DFT results

crystal  space group  theory  result  experiment
Ba2Mg(BO3)2  R-3m  r²SCAN  volume 12.4 Å³/atom  volume = 12.38 Å³/atom (diffraction)
BaZn3Ge2  C2/m  HSE06  calculated band gap 0.00 eV  -